Compound & Symmetry & Method & Bulk modulus [GPa] & experimental value \\
\hline
Li2Ca3N6 & P63/mcm & DFT-r2SCAN & 75 & - \\
cubic Th$_{3}$Sb$_{2}$As$_{2}$ & I2$_{1}$3 & r2SCAN+rVV10 & 94 & - \\
PbAl4O7 & C2/c & DFT-r2SCAN & 117 & - \\
RuSb & Pnma & DFT-PBEsol & 165 & - \\
tetragonal CoPrSrO$_{4}$ & I4mm & r2SCAN+U & 166 & - \\
tetragonal In$_{4}$GeBi$_{2}$Te & I$\bar{4}$2m & DFT-r2SCAN & 39 & - \\
orthorhombic NbScP & Pnma & DFT-r2SCAN & 148 & - \\
tetragonal Y$_{4}$SiS$_{3}$ & I4/mmm & DFT-r2SCAN & 89 & - \\
L10 CuAu & P4/mmm & DFT-r2SCAN & 158 & CuAu (alloy, Fm-3m): bulk modulus = 163 GPa ((C11+2C12)/3 from measured elastic constants) \\
cubic Pt$_{6}$SrAs$_{2}$ & Pa$\bar{3}$ & DFT-PBEsol & 171 & - \\
Ra3Y4O9 & R32 & DFT-r2SCAN & 107 & - \\
trigonal BaRa$_{2}$O$_{3}$ & P$\bar{3}$m1 & DFT-r2SCAN & 70 & - \\